[GGA-PBE] cubic SrTiO3 (space group Pm-3m), +2% biaxial strain parallel to (110) (remark: without LO-TO splitting): highest zone-center phonon = 503 cm⁻¹; vs experiment: unstrained SrTiO3 (cubic perovskite, Pm-3m): highest zone-centre phonon 546.1 cm⁻¹ (single crystal, 300 K, FTIR reflectivity)
[rev-vdW-DF2] tetragonal ordered Sn0.5Ge0.5O (space group P4/nmm), +1.5% biaxial strain parallel to (001) (remark: without LO-TO splitting): highest zone-center phonon = 508 cm⁻¹